Calculated properties

rVV10 predicts that tetradymite-type Sb2SeTe2 (R-3m) has a lowest q = 0 optical phonon frequency ν_opt (minus sign if imaginary) of 43.07 cm-1.

DFT (r2SCAN) gives Fr2MnI6 (Fm-3m, no. 225) a density of 5.317 g/cm3, a mean nearest-neighbour (NN) spacing of 3.042 angstrom, an a of 11.64 angstrom and an average distance between each I atom and its closest neighbour of 2.734 angstrom.

DFT (PBEsol) predicts that Sc3Zn2Al (P-3m1) has an average volume per atom of 18.3 Å³/atom.

MS2 gives Cu2SiSe3 (Imm2) (on the lattice of Cu2SiS3) (remark: doubtful: the gap is so narrow that the bands may be crossed or inverted) a theoretical E_gap of 0.08 eV.

DFT (PBEsol) predicts that ordered In0.2Ga0.4Al0.4N (R3m, no. 160) (remark: without LO-TO splitting) has a highest optical phonon frequency at Γ of 775 cm-1.

optB88-vdW gives CdZn7S5Se3 (P3m1) an average volume per atom of 22.4 Å³/atom.

DFT (r2SCAN) predicts that In3BN2P2 (P-4m2, no. 115) (+1.5% biaxial strain in (001), no Poisson relaxation) has a density of states within about 0.2 eV of the Fermi energy of 0.091 states/eV per atom, an elastic strain energy of 5.665 meV/atom and a mean in-plane stress σ_∥ (positive = tensile) of 3.511 GPa.

DFT (r2SCAN) predicts that BaCa4Cd (P4/mmm, no. 123) ((001) in-plane biaxial strain of +1.5%) has a lowest q = 0 optical phonon frequency ν_opt (minus sign if imaginary) of 38.93 cm-1.

DFT-LDA predicts that ordered Rb0.5K0.5Sr0.75Ca0.25Sb (Fmm2, no. 42) has a directionally averaged hole effective mass (harmonic mean) of 0.905 mₑ.

HISS gives Ca6CuAu2Bi3 (Immm, no. 71) an enthalpy of mixing ΔH_mix from the Fm-3m end members Ca2AuBi and Ca2CuBi of -0.757 meV/atom.

r²SCAN+SOC gives Cd3Zn4S6Se (R3m) (remark: doubtful: it includes the strain energy of another functional's geometry) a formation energy of -0.87 eV/atom.

hybrid DFT (HSE06) predicts that TaNb3AsBi3 (Pmm2, no. 25) (+2.4% strain applied along the [010] axis) has a theoretical E_gap of 0.00 eV.

Experimentally, ZnCN2 (I-42d) has a volume of 13.16 Å³/atom (293 K, diffraction). PET-OMat-S (machine-learned potential) predicts that ZnCN2 (I-4m2) has an average volume per atom of 13.5 Å³/atom.

Experiment gives AgInO2 (R-3m) a volume of 14.63 Å³/atom (diffraction). hybrid DFT (HSE06) predicts that 3R-AgInO2 has an average volume per atom of 14.8 Å³/atom.

PET-OMat-S (machine-learned potential) predicts that InAl5 (Pmmm, no. 47) (remark: doubtful: it relaxed to a cell whose proportions differ from the given one's by over 8%) has a bulk modulus B of 56 GPa.

DFT (PBEsol) predicts that Ba2TeO (P4/mmm, no. 123) has a highest zone-center phonon frequency of the computed cell of 168.3 cm-1.

OFR2 predicts that Zr2Ti2CN (Cmmm, no. 65) has a density of states within about 0.4 eV of the Fermi energy of 0.569 states/eV per atom and an enthalpy of mixing ΔH_mix from the Cmmm end members Zr4CN and Ti4CN of 5.549 meV/atom.

hybrid DFT (HSE06) gives Sr2AgAl (P4/mmm, no. 123) (remark: doubtful) a density of states within about 0.2 eV of the Fermi energy of 0.727 states/eV per atom.

optB88-vdW predicts that AuGeSiP3 (Cm, no. 8) has an average volume per atom of 20.7 Å³/atom.

DFT (PBEsol) predicts that Cd2STe (Pmn21) (at 2 GPa) has a theoretical minimum direct energy gap of 0.413 eV.

DFT (PBEsol) gives SrCaAsBr (R3m) a bulk modulus B of 32 GPa.

DFT (PBEsol) predicts that Co3Ag2Ru3 (P3m1) (on the lattice of Co3Ag2Cu3) (remark: doubtful) has a lowest q = 0 optical phonon frequency ν_opt (minus sign if imaginary) of 47.21 cm-1.

r²SCAN+rVV10 predicts that ZrWCoSi2 (I-4m2, no. 119) has a magnetic moment per atom of 0.43 μB/atom.

hybrid DFT (HSE06) predicts that LaTi2Zn (P4mm, no. 99) has a theoretical E_gap of 0.00 eV.

DFT (PBEsol) gives Rb4AlGa3Si2Ge2 (Imm2) (+1.6% uniaxial strain along [001]) an average volume per atom of 29.6 Å³/atom.

PBEsol+DMFT predicts that Hf2TiN (P63/mmc, no. 194) has a theoretical E_gap of 0.00 eV.

DFT (r2SCAN) gives CaHgBr2 (R-3m) a directionally averaged hole effective mass (harmonic mean) of 1.715 mₑ.

DFT (PBEsol) predicts that Cd4Zn3S6Se (R3m) (-1% biaxial strain in the (0001) plane) has a theoretical minimum direct energy gap of 0.632 eV.

DFT (r2SCAN) predicts that ordered Cs0.5RbNa1.5P (R-3m, no. 166) (remark: doubtful) has a directionally averaged hole effective mass (harmonic mean) of 1.449 mₑ.

DFT (PBEsol) gives ordered Cs0.5Rb0.5LiTe (P4mm, no. 99) (remark: without LO-TO splitting) a highest optical phonon frequency at Γ of 315 cm-1.

DFT (r2SCAN) gives AlB2-type MgB2 (P6/mmm, no. 191) a c-axis resistivity scaling figure of merit (ρ_0λ) of 10.76 10⁻¹⁶ Ω m².

Experimentally, unstrained AlSb (F-43m) has a highest zone-centre phonon of 319 cm⁻¹ (infrared reststrahlen reflectivity). DFT (r2SCAN) gives B3 AlSb ((110) in-plane biaxial strain of -1.5%) (remark: without LO-TO splitting) a highest optical phonon frequency at Γ of 324 cm-1.